Relaxed structures from a DFT study of interstitial Ru in As2Se3 (P21/c)

They can include metastable forms and reference structures, such as a clean host or a free molecule. Learned potentials proposed many of the starting structures, and made any amorphous part.

A periodic cell (24 As, 1 Ru and 36 Se atoms, charge -4), relaxed in HSE06:
61
Lattice="0 9.9959 0 0.1042 0 12.0943 12.9675 0 0.0064" pbc="T T T"
As 4.101 6.794 0.03
As 8.143 6.806 0.18
Se 8.852 8.734 1.34
Se 4.38 8.829 1.271
Se 2.057 2.083 1.432
Ru 0.466 5.461 1.44
Se 12.9 8.966 1.42
Se 6.255 2.077 1.502
Se 10.652 2.112 1.5
Se 2.925 5.388 1.544
Se 10.909 5.597 1.911
Se 6.544 5.984 1.863
As 1.147 7.359 2.805
As 10.432 7.737 2.892
As 5.932 8.059 2.913
As 0.565 3.325 2.986
As 4.813 3.022 3.225
As 9.392 3.158 3.287
Se 4.201 0.91 4.19
Se 8.671 1.019 4.23
Se 0.145 0.58 4.646
Se 8.838 6.937 4.58
Se 4.498 7.049 4.57
Se 2.091 3.871 4.774
Se 12.821 6.867 4.833
Se 11.054 3.696 4.904
Se 6.385 3.812 4.888
As 2.595 1.77 5.823
As 7.121 1.787 5.906
As 11.538 1.604 6.032
As 10.229 8.165 6.136
As 5.894 8.19 6.217
As 1.241 8.304 6.186
Se 2.038 6.217 7.322
Se 10.669 6.151 7.325
Se 4.169 2.935 7.43
Se 6.526 6.249 7.363
Se 8.502 2.981 7.524
Se 12.86 2.969 7.61
Se 8.64 9.17 7.73
Se 4.26 9.073 7.806
Se 12.78 9.034 7.998
As 3.724 6.931 8.793
As 8.364 7.154 8.976
As 12.134 6.965 9.093
As 2.838 1.96 9.176
As 7.15 1.996 9.277
As 11.486 2.036 9.366
Se 2.422 4.103 10.165
Se 6.536 4.074 10.282
Se 10.813 4.152 10.311
Se 10.563 7.983 10.513
Se 6.914 8.097 10.698
Se 4.426 1.115 10.799
Se 2.558 7.924 10.766
Se 8.701 1.249 10.973
Se 13.003 1.436 11.093
As 4.932 3.165 11.922
As 9.331 3.307 12.02
As 0.17 7.17 11.975
As 0.974 3.519 12.055

A periodic cell (24 As, 1 Ru and 36 Se atoms, charge +4, net moment 2 μB), relaxed in HSE06:
61
Lattice="0 9.9959 0 0.1042 0 12.0943 12.9675 0 0.0064" pbc="T T T"
Ru 2.17 0.007 0.015
As 3.698 6.649 0.119
As 7.995 6.813 0.195
As 12.518 6.888 0.158
Se 4.14 8.824 1.05
Se 8.621 8.844 1.245
Se 2.112 2.047 1.417
Se 0.317 8.895 1.361
Se 6.214 1.999 1.459
Se 10.616 1.988 1.472
Se 6.284 6.088 1.803
Se 2.285 5.805 1.892
Se 11.025 6.107 1.872
As 5.886 8.119 2.919
As 10.217 8.143 2.889
As 1.847 7.873 3.019
As 4.864 3.01 3.218
As 9.312 3.053 3.199
As 0.355 2.92 3.323
Se 4.268 0.921 4.228
Se 8.699 0.997 4.242
Se 12.94 0.757 4.269
Se 8.893 7.048 4.587
Se 4.586 7.079 4.623
Se 0.327 7.022 4.661
Se 11.082 3.741 4.761
Se 6.453 3.823 4.832
Se 1.98 3.768 4.857
As 2.713 1.738 5.888
As 11.432 1.658 5.935
As 7.124 1.809 5.901
As 10.278 8.207 6.23
As 1.722 8.277 6.234
As 5.973 8.359 6.197
Se 2.455 6.247 7.265
Se 10.947 6.192 7.297
Se 6.326 6.275 7.368
Se 12.822 2.935 7.508
Se 4.109 2.994 7.459
Se 8.508 2.97 7.543
Se 8.703 9.018 7.889
Se 0.167 9.093 7.895
Se 4.463 9.258 7.862
As 4.08 7.094 8.8
As 8.094 6.961 8.933
As 12.538 7.003 8.911
As 2.591 2.141 9.101
As 7.186 1.875 9.243
As 11.528 1.891 9.216
Se 2.153 4.206 10.234
Se 6.38 3.915 10.256
Se 11.12 3.926 10.326
Se 2.326 7.966 10.702
Se 6.787 8.026 10.658
Se 11.19 8.015 10.672
Se 4.12 1.12 10.76
Se 8.783 1.17 10.884
Se 0.291 1.194 11.08
As 9.409 3.202 11.933
As 4.891 3.124 11.968
As 0.736 3.37 12.007

A periodic cell (24 As, 1 Ru and 36 Se atoms, net moment 2 μB), relaxed in HSE06 with forces of up to 0.10 eV/Å left:
61
Lattice="0 9.9959 0 0.1042 0 12.0943 12.9675 0 0.0064" pbc="T T T"
As 3.841 6.749 0.22
As 12.515 6.811 0.164
Ru 7.416 4.571 0.549
Se 8.547 8.565 1.212
Se 4.556 8.782 1.212
Se 0.136 8.868 1.192
Se 6.232 2.376 1.402
Se 1.921 2.097 1.48
Se 10.601 1.995 1.556
Se 11.023 5.939 1.851
Se 2.263 5.997 1.899
Se 6.146 5.625 2.297
As 10.268 8.001 2.803
As 1.717 8.124 2.849
As 6.02 7.924 2.931
As 9.176 3.004 3.245
As 0.533 3.093 3.214
As 4.808 3.155 3.299
Se 4.324 0.95 4.182
Se 12.927 0.981 4.204
Se 8.598 0.9 4.263
Se 9.013 6.99 4.598
Se 0.352 7.127 4.589
Se 4.471 7.184 4.674
Se 2.097 3.825 4.89
Se 6.484 3.768 4.898
Se 10.72 3.808 4.916
As 2.768 1.752 5.861
As 11.414 1.768 5.925
As 7.052 1.71 5.959
As 10.422 8.226 6.152
As 1.733 8.292 6.226
As 5.952 8.299 6.215
Se 6.642 6.226 7.158
Se 11.087 6.205 7.228
Se 2.346 6.24 7.271
Se 4.12 2.909 7.53
Se 12.803 2.959 7.541
Se 8.429 2.937 7.569
Se 8.884 9.057 7.821
Se 0.185 9.095 7.916
Se 4.516 9.073 8.001
As 8.256 6.952 8.768
As 3.928 6.95 8.942
As 12.61 6.989 8.922
As 2.681 1.915 9.217
As 7.1 1.956 9.342
As 11.4 1.968 9.259
Se 2.116 4.04 10.193
Se 10.836 4.072 10.266
Se 6.48 4.108 10.403
Se 6.902 7.929 10.51
Se 11.191 7.947 10.634
Se 2.566 7.938 10.681
Se 4.217 1.174 10.921
Se 8.669 1.152 10.93
Se 12.956 1.196 10.931
As 0.623 3.25 11.941
As 4.735 3.294 11.882
As 9.368 3.185 11.997
As 8.329 6.646 11.96

A periodic cell (24 As, 1 Ru and 36 Se atoms), relaxed in HSE06 with forces of up to 0.11 eV/Å left:
61
Lattice="0 9.9959 0 0.1042 0 12.0943 12.9675 0 0.0064" pbc="T T T"
As 12.542 6.871 0.12
As 3.829 6.746 0.169
Ru 7.412 4.512 0.611
Se 8.468 8.426 1.185
Se 4.591 8.753 1.187
Se 0.176 8.893 1.2
Se 1.897 2.108 1.498
Se 6.199 2.227 1.462
Se 10.536 2.059 1.56
Se 11.02 5.982 1.788
Se 2.268 5.986 1.858
Se 6.165 5.591 2.28
As 10.239 8.028 2.755
As 1.744 8.101 2.846
As 6.062 7.92 2.902
As 0.531 3.116 3.241
As 4.784 3.095 3.313
As 9.114 3.082 3.267
Se 4.283 0.916 4.229
Se 12.881 1.002 4.204
Se 8.571 0.957 4.262
Se 9.028 6.998 4.581
Se 0.369 7.111 4.574
Se 4.486 7.164 4.651
Se 2.1 3.82 4.919
Se 6.419 3.773 4.935
Se 10.694 3.847 4.919
As 2.737 1.736 5.902
As 11.372 1.795 5.924
As 7.046 1.722 5.987
As 10.425 8.244 6.134
As 1.783 8.279 6.184
As 5.954 8.295 6.188
Se 6.627 6.233 7.154
Se 11.139 6.24 7.217
Se 2.376 6.237 7.262
Se 4.103 2.908 7.55
Se 8.412 2.975 7.59
Se 12.759 2.972 7.559
Se 8.873 9.076 7.787
Se 0.264 9.13 7.874
Se 4.512 9.107 7.963
As 8.275 6.958 8.748
As 3.959 6.985 8.919
As 12.666 7.045 8.896
As 2.68 1.913 9.247
As 7.068 1.987 9.346
As 11.367 1.973 9.275
Se 2.146 4.044 10.227
Se 10.75 4.082 10.265
Se 6.506 4.136 10.549
Se 6.947 7.772 10.549
Se 11.304 8.084 10.589
Se 2.578 7.971 10.659
Se 8.576 1.117 10.938
Se 4.237 1.159 10.93
Se 12.919 1.233 10.964
As 8.594 6.457 11.857
As 4.721 3.237 11.972
As 9.314 3.15 11.979
As 0.621 3.29 11.959

A periodic cell (24 As, 1 Ru and 36 Se atoms, charge +3, net moment 1 μB), relaxed in DD-RSH-CAM:
61
Lattice="0 9.9959 0 0.1042 0 12.0943 12.9675 0 0.0064" pbc="T T T"
Ru 2.169 0.012 0.012
As 3.714 6.658 0.124
As 12.491 6.851 0.148
As 7.988 6.826 0.188
Se 4.185 8.828 1.019
Se 8.634 8.849 1.239
Se 0.327 8.861 1.315
Se 2.109 2.083 1.442
Se 6.221 2.002 1.463
Se 10.614 1.992 1.496
Se 6.295 6.099 1.814
Se 2.298 5.825 1.894
Se 11.015 6.094 1.881
As 5.864 8.139 2.924
As 10.232 8.141 2.881
As 1.833 7.893 3.011
As 0.445 2.889 3.231
As 4.89 3.039 3.218
As 9.274 3.042 3.215
Se 12.946 0.769 4.224
Se 4.282 0.947 4.221
Se 8.666 0.964 4.234
Se 4.59 7.084 4.639
Se 8.894 7.074 4.58
Se 0.327 7.016 4.655
Se 1.993 3.762 4.837
Se 6.476 3.827 4.841
Se 10.943 3.751 4.823
As 2.726 1.749 5.883
As 11.428 1.672 5.891
As 7.118 1.799 5.901
As 10.288 8.217 6.226
As 1.711 8.267 6.24
As 5.977 8.343 6.238
Se 10.927 6.189 7.29
Se 2.443 6.254 7.286
Se 6.46 6.264 7.307
Se 8.511 2.942 7.547
Se 12.815 2.928 7.49
Se 4.109 2.999 7.469
Se 8.738 9.048 7.894
Se 0.152 9.066 7.902
Se 4.46 9.246 7.905
As 8.129 6.973 8.917
As 12.514 6.975 8.913
As 3.991 7.127 8.893
As 2.604 2.123 9.114
As 7.174 1.873 9.245
As 11.543 1.872 9.207
Se 2.139 4.193 10.228
Se 6.389 3.914 10.254
Se 11.109 3.912 10.316
Se 6.79 8.023 10.637
Se 2.325 7.929 10.684
Se 11.183 8.013 10.666
Se 4.117 1.158 10.806
Se 8.769 1.169 10.891
Se 0.248 1.188 11.105
As 9.417 3.19 11.944
As 4.909 3.167 11.988
As 0.725 3.357 11.998

A periodic cell (24 As, 1 Ru and 36 Se atoms, charge +2), relaxed in DD-RSH-CAM with forces of up to 0.12 eV/Å left:
61
Lattice="0 9.9959 0 0.1042 0 12.0943 12.9675 0 0.0064" pbc="T T T"
Ru 2.164 9.993 0.003
As 3.735 6.646 0.111
As 12.52 6.833 0.139
As 8.022 6.799 0.184
Se 4.268 8.819 0.949
Se 8.692 8.831 1.212
Se 0.322 8.865 1.278
Se 2.075 2.056 1.426
Se 6.193 2.007 1.465
Se 10.57 2.004 1.497
Se 6.351 6.117 1.823
Se 2.317 5.853 1.89
Se 11.046 6.067 1.872
As 10.27 8.115 2.87
As 5.803 8.196 2.853
As 1.812 7.935 2.966
As 0.45 2.864 3.206
As 4.856 3.044 3.209
As 9.239 3.046 3.227
Se 12.919 0.764 4.223
Se 4.262 0.949 4.21
Se 8.616 0.964 4.227
Se 0.345 7.016 4.628
Se 4.574 7.106 4.604
Se 8.925 7.054 4.565
Se 1.98 3.746 4.832
Se 10.906 3.748 4.836
Se 6.429 3.828 4.848
As 2.707 1.736 5.881
As 11.414 1.677 5.903
As 7.078 1.797 5.902
As 10.32 8.193 6.205
As 1.724 8.253 6.222
As 5.984 8.313 6.205
Se 2.451 6.243 7.272
Se 6.492 6.244 7.273
Se 10.968 6.164 7.262
Se 8.474 2.935 7.543
Se 12.824 2.883 7.505
Se 4.085 2.972 7.476
Se 0.169 9.039 7.894
Se 8.782 9.023 7.882
Se 4.479 9.224 7.887
As 8.159 6.943 8.885
As 12.542 6.945 8.902
As 3.98 7.125 8.898
As 2.619 2.054 9.138
As 7.128 1.872 9.237
As 11.595 1.794 9.255
Se 6.351 3.914 10.242
Se 2.111 4.135 10.215
Se 11.047 3.871 10.288
Se 6.827 7.985 10.616
Se 11.203 7.98 10.646
Se 2.353 7.931 10.68
Se 4.112 1.124 10.824
Se 8.706 1.163 10.897
Se 0.162 1.171 11.154
As 9.376 3.191 11.929
As 4.874 3.156 11.976
As 0.694 3.343 11.995

A periodic cell (24 As, 1 Ru and 36 Se atoms, charge +1, net moment 1 μB), relaxed in DD-RSH-CAM:
61
Lattice="0 9.9959 0 0.1042 0 12.0943 12.9675 0 0.0064" pbc="T T T"
Ru 2.162 9.992 0.005
As 12.532 6.838 0.137
As 3.818 6.656 0.185
As 8.085 6.765 0.191
Se 4.352 8.796 1.111
Se 8.725 8.817 1.204
Se 0.297 8.896 1.255
Se 2.013 2.091 1.358
Se 6.193 1.999 1.461
Se 10.558 2.034 1.462
Se 2.307 5.887 1.903
Se 6.516 5.99 1.872
Se 11.06 6.078 1.878
As 5.948 8.088 2.884
As 10.296 8.127 2.879
As 1.803 7.983 2.956
As 0.465 2.899 3.181
As 4.846 3.033 3.197
As 9.21 3.058 3.195
Se 12.908 0.811 4.211
Se 4.252 0.935 4.191
Se 8.602 0.972 4.203
Se 0.339 7.036 4.622
Se 4.605 7.061 4.607
Se 8.965 7.051 4.58
Se 2.009 3.746 4.819
Se 6.414 3.806 4.847
Se 10.841 3.774 4.828
As 2.714 1.731 5.88
As 11.403 1.723 5.9
As 7.06 1.77 5.891
As 10.339 8.219 6.219
As 1.715 8.258 6.225
As 5.994 8.265 6.21
Se 2.421 6.243 7.285
Se 6.557 6.215 7.282
Se 10.983 6.182 7.263
Se 8.433 2.938 7.531
Se 12.792 2.928 7.503
Se 4.091 2.953 7.482
Se 8.795 9.016 7.907
Se 0.179 9.055 7.914
Se 4.489 9.178 7.899
As 8.187 6.931 8.915
As 12.551 6.957 8.913
As 3.966 7.09 8.923
As 2.627 2.006 9.147
As 7.101 1.862 9.232
As 11.449 1.901 9.226
Se 6.338 3.913 10.232
Se 10.882 3.999 10.238
Se 2.124 4.101 10.201
Se 6.84 7.954 10.648
Se 11.205 7.989 10.649
Se 2.418 7.898 10.745
Se 4.132 1.093 10.848
Se 8.673 1.171 10.906
Se 13.046 1.193 10.999
As 9.313 3.223 11.918
As 0.612 3.332 11.919
As 4.868 3.15 11.972

A periodic cell (24 As, 1 Ru and 36 Se atoms, charge -3, net moment 1 μB), relaxed in DD-RSH-CAM:
61
Lattice="0 9.9959 0 0.1042 0 12.0943 12.9675 0 0.0064" pbc="T T T"
As 8.114 6.765 0.158
Se 8.854 8.687 1.322
Se 4.285 8.837 1.285
Se 2.783 5.406 1.395
Se 1.987 2.105 1.475
Se 6.239 2.069 1.488
Se 10.614 2.076 1.517
Ru 0.305 5.424 1.478
Se 12.914 8.98 1.536
Se 6.508 5.969 1.811
Se 10.799 5.564 1.943
As 5.933 8.066 2.828
As 1.103 7.259 2.856
As 10.395 7.715 2.929
As 0.565 3.417 3.025
As 4.834 3.049 3.214
As 9.323 3.136 3.272
Se 4.189 0.962 4.197
Se 8.654 0.979 4.229
Se 0.095 0.714 4.534
Se 4.617 7.057 4.585
Se 8.838 6.966 4.669
Se 2.133 3.96 4.784
Se 10.942 3.736 4.908
Se 6.41 3.79 4.89
Se 12.792 6.879 4.903
As 2.587 1.852 5.815
As 7.114 1.75 5.901
As 11.504 1.644 5.99
As 6.065 8.22 6.138
As 10.265 8.169 6.219
As 1.302 8.304 6.155
Se 2.193 6.293 7.234
Se 6.655 6.221 7.293
Se 10.727 6.154 7.418
Se 8.499 2.922 7.532
Se 4.112 2.963 7.48
Se 12.824 2.97 7.606
Se 4.49 9.12 7.741
Se 8.732 9.118 7.902
Se 12.867 9.054 7.985
As 3.873 7.031 8.746
As 12.351 6.945 9.018
As 8.216 7.051 8.961
As 2.768 1.943 9.203
As 7.143 1.945 9.284
As 11.462 1.996 9.342
Se 2.314 4.072 10.206
Se 6.535 4.036 10.264
Se 10.811 4.1 10.299
Se 2.616 8.045 10.544
Se 10.976 7.886 10.744
Se 6.872 8.079 10.698
Se 4.356 1.131 10.835
Se 8.702 1.208 10.975
Se 12.97 1.37 11.085
As 4.933 3.182 11.913
As 9.323 3.27 12.018
As 0.851 3.457 12.047
As 13.013 7.243 12.04
As 4.089 6.859 12.057

A periodic cell (24 As, 1 Ru and 36 Se atoms, charge -4), relaxed in DD-RSH-CAM:
61
Lattice="0 9.9959 0 0.1042 0 12.0943 12.9675 0 0.0064" pbc="T T T"
As 4.101 6.792 0.033
As 8.141 6.809 0.179
Se 8.852 8.734 1.341
Se 4.38 8.828 1.271
Se 2.054 2.084 1.435
Ru 0.466 5.465 1.44
Se 12.91 8.966 1.423
Se 6.253 2.076 1.502
Se 10.653 2.113 1.5
Se 2.92 5.385 1.533
Se 10.908 5.602 1.9
Se 6.544 5.987 1.863
As 1.145 7.35 2.808
As 10.432 7.734 2.89
As 5.931 8.061 2.914
As 0.567 3.328 2.991
As 4.814 3.024 3.225
As 9.396 3.163 3.285
Se 4.2 0.913 4.188
Se 8.673 1.024 4.227
Se 0.149 0.584 4.647
Se 8.842 6.933 4.579
Se 4.499 7.047 4.57
Se 2.091 3.871 4.775
Se 12.818 6.869 4.836
Se 11.057 3.701 4.904
Se 6.384 3.814 4.888
As 2.596 1.768 5.823
As 7.123 1.79 5.904
As 11.539 1.608 6.03
As 10.229 8.161 6.137
As 5.89 8.187 6.221
As 1.239 8.306 6.186
Se 2.032 6.216 7.323
Se 10.669 6.151 7.331
Se 4.168 2.937 7.429
Se 6.518 6.248 7.369
Se 8.502 2.982 7.524
Se 12.86 2.971 7.609
Se 8.638 9.165 7.728
Se 4.253 9.072 7.806
Se 12.779 9.034 7.999
As 3.716 6.93 8.794
As 8.363 7.152 8.977
As 12.134 6.966 9.1
As 2.841 1.956 9.173
As 7.153 1.993 9.277
As 11.489 2.038 9.366
Se 2.422 4.098 10.165
Se 6.537 4.07 10.282
Se 10.816 4.152 10.312
Se 10.559 7.984 10.513
Se 6.914 8.101 10.698
Se 4.426 1.113 10.797
Se 2.552 7.924 10.774
Se 8.704 1.247 10.972
Se 13.008 1.435 11.092
As 4.933 3.162 11.92
As 9.332 3.304 12.019
As 0.977 3.512 12.05
As 0.176 7.181 11.97

A periodic cell (24 As and 36 Se atoms), relaxed in HSE06:
60
Lattice="0 9.9959 0 0.1042 0 12.0943 12.9675 0 0.0064" pbc="T T T"
As 12.373 6.746 0.165
As 3.719 6.763 0.152
As 8.046 6.758 0.159
Se 0.042 8.785 1.201
Se 4.346 8.804 1.201
Se 8.708 8.79 1.206
Se 1.922 2.036 1.494
Se 6.236 2.039 1.488
Se 10.552 2.026 1.491
Se 2.194 5.924 1.856
Se 6.512 5.947 1.853
Se 10.85 5.914 1.855
As 1.605 8.019 2.859
As 5.919 8.045 2.854
As 10.262 8.014 2.867
As 0.525 3.016 3.215
As 4.853 3.04 3.214
As 9.174 3.031 3.215
Se 4.258 0.942 4.213
Se 8.575 0.933 4.213
Se 12.925 0.918 4.214
Se 0.239 7.014 4.582
Se 4.554 7.038 4.589
Se 8.874 7.011 4.583
Se 2.087 3.789 4.872
Se 6.417 3.795 4.878
Se 10.741 3.792 4.877
As 11.398 1.747 5.908
As 2.744 1.758 5.922
As 7.064 1.754 5.92
As 1.624 8.214 6.192
As 5.951 8.22 6.201
As 10.27 8.197 6.196
Se 2.281 6.18 7.245
Se 6.593 6.184 7.253
Se 10.9 6.167 7.264
Se 8.455 2.939 7.534
Se 12.771 2.933 7.533
Se 4.135 2.956 7.531
Se 0.087 9.024 7.884
Se 4.423 9.048 7.893
Se 8.763 9.043 7.899
As 12.479 6.933 8.915
As 3.83 6.96 8.917
As 8.164 6.953 8.914
As 7.079 1.943 9.265
As 11.401 1.931 9.268
As 2.759 1.95 9.257
Se 2.155 4.043 10.258
Se 6.497 4.044 10.265
Se 10.809 4.032 10.262
Se 11.101 7.939 10.638
Se 2.444 7.962 10.629
Se 6.785 7.967 10.636
Se 4.32 1.196 10.924
Se 8.639 1.179 10.932
Se 12.964 1.179 10.934
As 0.639 3.224 11.973
As 4.966 3.236 11.964
As 9.283 3.223 11.966

A periodic cell (24 As and 36 Se atoms), relaxed in DD-RSH-CAM with forces of up to 0.14 eV/Å left:
60
Lattice="0 9.9959 0 0.1042 0 12.0943 12.9675 0 0.0064" pbc="T T T"
As 12.376 6.747 0.157
As 3.72 6.77 0.158
As 8.046 6.76 0.16
Se 0.04 8.778 1.209
Se 4.358 8.811 1.203
Se 8.702 8.793 1.205
Se 1.917 2.033 1.486
Se 6.232 2.042 1.492
Se 10.556 2.027 1.488
Se 2.203 5.942 1.851
Se 10.849 5.927 1.853
Se 6.512 5.95 1.854
As 1.618 8.032 2.861
As 5.925 8.047 2.861
As 10.253 8.017 2.873
As 0.532 3.021 3.213
As 4.849 3.044 3.215
As 9.176 3.033 3.212
Se 4.265 0.942 4.213
Se 8.575 0.939 4.213
Se 12.913 0.924 4.22
Se 0.231 7.014 4.591
Se 4.562 7.034 4.592
Se 8.871 7.013 4.594
Se 2.084 3.802 4.873
Se 6.414 3.801 4.878
Se 10.741 3.786 4.875
As 11.39 1.748 5.918
As 2.743 1.764 5.913
As 7.063 1.762 5.918
As 1.618 8.211 6.195
As 5.947 8.221 6.209
As 10.264 8.193 6.21
Se 2.281 6.18 7.25
Se 6.592 6.184 7.257
Se 10.909 6.158 7.262
Se 8.454 2.944 7.534
Se 12.77 2.937 7.536
Se 4.127 2.953 7.531
Se 0.094 9.024 7.894
Se 8.755 9.05 7.904
Se 4.427 9.053 7.904
As 12.476 6.932 8.915
As 3.835 6.958 8.913
As 8.163 6.954 8.911
As 7.076 1.944 9.261
As 11.398 1.931 9.266
As 2.756 1.951 9.259
Se 2.158 4.045 10.26
Se 6.497 4.045 10.262
Se 10.813 4.033 10.263
Se 11.101 7.944 10.636
Se 2.45 7.958 10.629
Se 6.78 7.962 10.635
Se 4.317 1.196 10.925
Se 8.635 1.183 10.928
Se 12.966 1.177 10.929
As 0.641 3.221 11.961
As 4.967 3.234 11.961
As 9.285 3.222 11.963
